Calculated properties

* trigonal WRuN₂ (space group P3m1, trigonal): PBE cell volume per atom 10.2 Å³ per atom
* CsCl-type PdAl, -1% biaxial strain in the (110) plane: rSCAN calculated electronic band gap 0.00 eV
* tetragonal Ca₂ZrTiO₆ (space group P4/mmm, tetragonal): PBEsol C33 352.6 GPa, C44 75.91 GPa
* ReO3-type tungsten trioxide, -3% uniaxial strain along [110], other dimensions held: PBE (remark: without LO-TO splitting) highest phonon wavenumber at q = 0 (without LO–TO splitting) 628 cm-1
* rhombohedral HgZnSSe (space group R3m, rhombohedral), +1% biaxial strain in the (0001) plane: Stillinger-Weber (force field) (remark: without LO-TO splitting) highest phonon wavenumber at q = 0 (without LO–TO splitting) 419 cm-1
* cubic MnCo (space group Pm3̄m, cubic), +1.5% biaxial strain in the (111) plane: PBEsol magnetic moment 2.01 μB/atom
* CrF3 (space group R-3c), no spin: HSE06 calculated electronic band gap 0.00 eV
* monoclinic Sc₃InN₄ (space group C2/m, monoclinic), -1.5% uniaxial strain along [001]: PET-OMat-S (machine-learned potential) strain energy per atom 2.735 meV/atom, uniaxial tensile stress (negative in compression) -4.877 GPa
* BaSrTi2O6 (space group Amm2), +2% biaxial strain in the (001) plane: PBEsol calculated direct gap E_g,dir 2.215 eV; vs expt.: BaSrTi2O6 (alloy, Pm-3m): smallest direct gap 3.96 eV (film, optical transmittance)
* Cu₂MnBr₆, 2D sheet, +3% biaxial strain in its plane: LDA largest local magnetic moment (spin contribution) 3.241 Bohr magnetons
* B2 nickel monoaluminide, at 4.5 GPa: r²SCAN cell volume per atom 11.5 Å³ per atom; vs expt.: NiAl (Pm-3m) at ambient pressure: volume 11.96 Å³/atom (diffraction)
* Zn3In2S6 (space group P3m1), +2.25% uniaxial strain along [1-100], other dimensions held: HSE06 calculated electronic band gap 0.75 eV; vs expt.: unstrained Zn3In2S6 (P3m1): band gap 2.74 eV (powder, diffuse reflectance)
* rhombohedral Ti₃HfCP₃ (space group R3m, rhombohedral), -4.5% uniaxial strain along [0001], other dimensions held: PBEsol mean density of states in a window of roughly ±0.2 eV centred on E_F 0.487 states/eV per atom
* monoclinic HfMo₅N₆ (space group C2/m, monoclinic): PBEsol formation energy -0.80 eV atom⁻¹
* hexagonal close-packed yttrium, +2.4% biaxial strain in the (0001) plane: PBEsol (remark: without LO-TO splitting) highest phonon wavenumber at q = 0 (without LO–TO splitting) 162 cm-1
* trigonal In₂GaPAs₂ (space group P3m1, trigonal): PBE K_0 54 GPa